{"formula": "TiGeN2O", "sg": "Cm", "xc": "r2SCAN", "lattice constant a [Å]": 5.441, "lattice constant b [Å]": 9.919, "lattice constant c [Å]": 5.325, "density [g/cm³]": 3.848, "mean distance to the nearest neighbour [Å]": 1.802, "β of the conventional cell [°]": 98.82}
{"formula": "CsRbO", "sg": "F-43m", "xc": "SevenNet-l3i5 (machine-learned potential)", "lowest optical phonon at the zone centre (negative if imaginary) [cm⁻¹]": 83.93}
{"formula": "Cd3ZnS4", "sg": "P-43m", "xc": "PBE", "lattice constant a [Å]": 5.812, "density [g/cm³]": 4.489, "mean distance to the nearest neighbour [Å]": 2.451}
{"formula": "NaLaSn2O6", "sg": "Imm2", "xc": "PBEsol", "formation energy [eV per atom]": -2.22}
{"formula": "anatase hafnium oxide", "xc": "PBEsol", "remark": "doubtful: it includes the strain energy of another functional's geometry", "formation energy [eV per atom]": -3.52, "measured": "HfO2 (phase not stated): formation enthalpy -1113.5 kJ/mol (298 K)"}
{"formula": "ZrRuCo5Ge6", "sg": "Cmm2", "xc": "PBEsol", "formation energy [eV per atom]": -0.37}
{"formula": "gray antimony (Sb)", "xc": "WC", "remark": "doubtful", "density of states within about 0.4 eV of the Fermi level [states/eV per atom]": 0.164}
{"formula": "GaSbPAs", "sg": "R3m", "xc": "MACE-MPA-0 (machine-learned potential)", "remark": "without LO-TO splitting", "highest zone-center phonon frequency [cm⁻¹]": 299}
{"formula": "NaLi2", "sg": "Fd-3m", "case": "at a pressure of 2.5 GPa", "xc": "PBEsol", "density of states within about 0.2 eV of the Fermi level [states/eV per atom]": 0.467}
{"formula": "Ti3IrSi4", "sg": "Pm", "xc": "r2SCAN", "lattice constant a [Å]": 4.915, "lattice constant b [Å]": 3.759, "lattice constant c [Å]": 6.223, "density [g/cm³]": 6.475, "mean distance to the nearest neighbour [Å]": 2.476, "β of the conventional cell [°]": 91.66}
{"formula": "CdHgAsI", "sg": "R3m", "case": "(0001) plane strained biaxially by -3%", "xc": "LDA", "lattice constant a [Å]": 4.305, "lattice constant c [Å]": 22.70, "density [g/cm³]": 7.038, "mean distance to the nearest neighbour [Å]": 2.600, "shortest distance from Cd to its first shell of neighbours [Å]": 2.514, "longest distance from Cd to its first shell of neighbours [Å]": 2.514}
{"formula": "CdZn3Se3Te", "sg": "Pmm2", "case": "+1.8% shear, axes [010] and [100]", "xc": "PET-OMAD-S+D3(BJ) (machine-learned potential)", "energy relative to the unstrained cell [meV/atom]": 0.351, "shear stress [GPa]": 0.248}
{"formula": "CrMoB2", "sg": "I-4m2", "xc": "MACE-MPA-0 (machine-learned potential)", "bulk modulus [GPa]": 311}
{"formula": "PbNi3SnS2", "sg": "R-3m", "case": "(0001) plane strained biaxially by +2.4%", "xc": "PBE", "volume [Å³ per atom]": 17.9}
{"formula": "Fe2CoNi", "sg": "P3m1", "xc": "MACE-MPA-0 (machine-learned potential)", "volume [Å³ per atom]": 11.6}
{"formula": "Cd2SnSiN4", "sg": "Pc", "case": "same cell size and shape as Zn2SnSiN4", "xc": "HSE06@PBE", "calculated smallest direct gap [eV]": 2.275}
{"formula": "ε-indium monoselenide", "xc": "GW (G0W0@PBE)", "calculated band gap [eV]": 0.82, "measured": "band gap 1.31 eV (4 K, near-band-edge photoluminescence peak)"}
{"formula": "NiCo5Pd2", "sg": "P3m1", "case": "(0001) plane strained biaxially by +1.5%", "xc": "PBE", "net magnetic moment [μB per atom]": 1.18}
{"formula": "Be5CdO6", "sg": "Cm", "xc": "LDA", "calculated band gap [eV]": 2.47}
{"formula": "Sb2GaAs3", "sg": "I-4m2", "xc": "MACE-MPA-0 (machine-learned potential)", "lowest optical phonon at the zone centre (negative if imaginary) [cm⁻¹]": -34.20}
{"formula": "GeSiC2", "sg": "P63mc", "xc": "PBE", "volume [Å³ per atom]": 11.4}
{"formula": "Hf3Co3GeSi2", "sg": "P-6", "xc": "MACE-MPA-0 (machine-learned potential)", "formation energy [eV per atom]": -0.75}
{"formula": "MgZn5S4Te2", "sg": "P3m1", "case": "(0001) plane strained biaxially by +4.5%", "xc": "PBEsol", "hole mass (harmonic mean over directions) [m_e]": 0.345, "energy relative to the unstrained cell [meV/atom]": 29.80, "mean in-plane stress, positive in tension [GPa]": 4.458}
{"formula": "CuGaI4", "sg": "I-4", "case": "(001) plane strained biaxially by +2.25%", "xc": "PBEsol", "hole mass (harmonic mean over directions) [m_e]": 0.806, "energy relative to the unstrained cell [meV/atom]": 0.728, "mean in-plane stress, positive in tension [GPa]": 0.153}